## Ba2FNPb2Sr4 (#65)
r2SCAN+rVV10 results
modulus of rigidity: 29 GPa
Young's modulus: 69 GPa

## C15H7N5Se (#4)
G0W0 from r2SCAN, before the exciton results
calculated fundamental gap from G0W0 without electron–hole interaction: 1.39 eV

## B2 TiCo (Pm-3m)
r2SCAN meta-GGA results
modulus of rigidity: 90 GPa
Young's modulus: 227 GPa
observed: shear modulus = 54 GPa, Young's modulus = 143 GPa

## Br5Ga3 (#59)
r2SCAN+rVV10 results
magnetic moment per atom: 0.0 Bohr magnetons per atom

## La2FeTiPN3 (P4/nmm), (100) surface
r2SCAN meta-GGA results
surface energy γ: 1.3 J m⁻²

## VMn5C3 (P2/m)
r2SCAN meta-GGA results
volume: 11 Å3/atom

## Cu3FeO9Rh4 (#187)
r2SCAN+U results
modulus of rigidity: 50 GPa
Young's modulus: 138 GPa

## NSeTa (#59)
B3LYP results
heat of formation: -1.1 eV per atom

## AlC4V4 (#87), (110)-oriented surface
DFT (PBEsol) results
surface energy γ: 2.0 J m⁻²

## Zr5B3 (R-3m)
r2SCAN meta-GGA results
volume: 18 Å3/atom

## Mg2O4Si (#129)
r2SCAN meta-GGA results
magnetic moment per atom: 0.0 Bohr magnetons per atom

## Zr6Ta2NbC2N7 (R-3m), (01-12) surface
r2SCAN meta-GGA results
surface energy γ: 2.1 J m⁻²

## AgSbS2 (P4122)
DFT (PBEsol) results
magnetic moment per atom: 0.0 Bohr magnetons per atom

## CaSc2O4 (Pnma), (302) surface
r2SCAN meta-GGA results
surface energy γ: 1.4 J m⁻²

## Cr6La6O17 (#5), (001)-oriented surface
r2SCAN+U results
remark: may be polar
surface energy γ: 1.7 J m⁻²

## GeW2O7 (C2)
r2SCAN+U+rVV10 results
remark: the magnetic order is undecided
largest atom-resolved magnetic moment: 0.38 Bohr magnetons
saturation magnetization: 0.19 T

## Ag2MgW (#129)
r2SCAN meta-GGA results
volume: 17 Å3/atom

## chalcopyrite AgAlS2 (#122)
r2SCANh results
heat of formation: -1.0 eV per atom

## AgAuO2Pt (#10)
r2SCAN meta-GGA results
energy relative to competing phases: 45 meV per atom
DOS at E_F: 0.29 per eV per atom

## Al2Cd4Li5S12V (#3)
HSE06 hybrid DFT results
calculated energy gap: 1.8 eV

## As2Ba2Mn2Te3Zn2 (#119)
r2SCAN+rVV10 results
heat of formation: -1.0 eV per atom

## Ag2O6SbTa (#148)
r2SCAN meta-GGA results
bulk modulus B_0: 196 GPa

## O6TiVZr (#29)
r2SCAN+U results
remark: the magnetic order is undecided
largest atom-resolved magnetic moment: 0.80 Bohr magnetons
saturation magnetization: 0.12 T
FM stabilisation energy against the most favourable competing order: 0.0 meV per magnetic atom

## CaCoCrSe6W (#2)
r2SCAN meta-GGA results
mass density: 6.13 g/cm3
energy relative to competing phases: 113 meV per atom
E_coh: 4.18 eV per atom
DOS at E_F: 0.11 per eV per atom